MACE-MPA-0 (machine-learned potential) predicts that Ta$_{4}$Pd$_{5}$Pt in #65 has a volume of 16.3 Å³/atom.
HISS predicts that CdPb$_{3}$S$_{2}$Se$_{2}$ in #25 has a calculated band gap of 0.69 eV.
LDA predicts that ordered AgIn$_{0.5}$Al$_{0.5}$SSe in #1 has a calculated smallest direct gap of 0.635 eV.
LDA (VWN) predicts that Pb4CdS3Se2 in I4mm (remark: doubtful: the gap is so narrow that the bands may be crossed or inverted) has a calculated band gap of 0.14 eV.
PET-OMAD-S (machine-learned potential) predicts that LuMoO$_{4}$Br in #2 (under uniaxial strain of +1.6% in the [001] direction, other dimensions fixed) (remark: without LO-TO splitting) has a highest zone-center phonon frequency of 910 cm-1.
PET-OMAD-S (machine-learned potential) gives MoPt2-type WPt$_{2}$ (remark: without LO-TO splitting) a highest zone-center phonon frequency of 188 cm-1.
MACE-MPA-0 (machine-learned potential) predicts that RhP in #194 has a lowest optical phonon at the zone centre (negative if imaginary) of -60.64 cm⁻¹.
TM gives Mn$_{6}$N in #162 (under biaxial strain of +0.8% in the (0001) plane) (remark: doubtful: the cell isn't fully relaxed) a density of states within about 0.2 eV of the Fermi level of 1.093 states/eV per atom, an energy relative to the unstrained cell of 1.818 meV/atom and a mean in-plane stress, positive in tension of 3.729 GPa.
HSE06 predicts that LuCuSi in P63mc (+3% biaxial strain in the (0001) plane) has a volume of 18.0 Å³/atom. When unstrained LuCuSi (P63/mmc) is measured, the volume is 17.33 Å³/atom (diffraction).
r²SCAN predicts that Bi$_{4}$Se$_{3}$O$_{4}$ in #38 (under biaxial strain of -2.4% in the (010) plane) has a volume of 19.3 Å³/atom.
SCAN gives SrPdSi in #194 a density of states within about 0.2 eV of the Fermi level of 0.868 states/eV per atom.
r²SCAN gives Ta2Mn2IrRh3 in Fmmm (remark: doubtful: it relaxed to a cell whose proportions differ from the given one's by over 8%) an energy of mixing from TaMnIr2 and TaMnRh2 in the P4/mmm structure of -6.378 meV/atom, a Poisson's ratio (Hill average) of 0.317, a longitudinal speed of sound in a polycrystal of 5.144 km/s, a transverse speed of sound in a polycrystal of 2.665 km/s and an elastic Debye temperature of 361.8 K.
r²SCAN predicts that zincite (ZnO) ([0001], [11-20] shear strain component = +3%) has an energy relative to the unstrained cell of 1.299 meV/atom and a shear stress of 1.149 GPa.
SevenNet-0 (machine-learned potential) gives KMgZnBO$_{3}$Br$_{2}$ in #146 a formation energy of -2.07 eV/atom.
EAM (force field) predicts that WPd3 in I4/mmm (-1% uniaxial strain along [110]) has a volume of 15.7 Å³/atom.
PBEsol predicts that BaMnGa$_{2}$Ge in #123 (under biaxial strain of +1.2% in the (100) plane) (remark: without LO-TO splitting) has a highest zone-center phonon frequency of 328 cm-1.